Calculated properties

* HfZr3O8 (Amm2): r2SCAN meta-GGA computed smallest direct gap 4.785 eV
* hexagonal delafossite CuScO2: DFT (PBEsol) computed smallest direct gap 2.329 eV [measured: CuScO2 (3-layer polytype, R-3m): optical gap 3.88 eV (powder, UV-vis absorption spectra)]
* SnSi3 (P-4m2): HSE06 hybrid DFT computed smallest direct gap 1.053 eV
* 14H-SiC (P3m1): HSE06@PBE computed smallest direct gap 3.983 eV [measured: SiC (3C, F-43m): smallest direct gap 6.0 eV (298 K)]
* cubic CsCdCl3 (Pm-3m): r2SCAN+D3(BJ) computed smallest direct gap 3.036 eV [measured: CsCdCl3 (P63/mmc): optical gap 4.75 eV (optical absorption)]
* wurtzite CdSe (No. 186): B3LYP computed smallest direct gap 1.637 eV [measured: band gap 1.74 eV (α, 298 K)]
* GeBiSb3S7 (P3m1): LDA (VWN) computed smallest direct gap 0.360 eV
* scandium indium gallium nitride ScInGaN3 (No. 107): rSCAN computed smallest direct gap 1.391 eV
* rubidium lutetium tin oxide RbLuSn2O6 (No. 38), at 1.5 GPa: TPSS computed smallest direct gap 2.337 eV
* CuNbO3 (R-3c), -3% uniaxial strain along [11-20], other dimensions held: DFT (PBE) computed smallest direct gap 0.354 eV [measured: unstrained CuNbO3 (C2/m): smallest direct gap 2.09 eV (powder, diffuse reflectance)]
* Cs2O6IBr (Cm), -3% biaxial strain in the (001) plane: PBE0@PBE computed smallest direct gap 4.933 eV
* HfSSe (R3m): PBE0@PBE computed smallest direct gap 2.615 eV
* Si3As4 (No. 159): PBE+D3 computed smallest direct gap 0.292 eV
* CdZnS2 (P3m1), +1% biaxial strain in the (0001) plane, other dimensions held: DFT-LDA computed smallest direct gap 1.206 eV
* sodium lithium niobium sulfide NaLiNb2S6 (No. 146): DFT (PBE) computed smallest direct gap 1.081 eV
* zinc-blende GaN (F-43m): HSE06 hybrid DFT computed smallest direct gap 3.053 eV [measured: band gap 3.28 eV]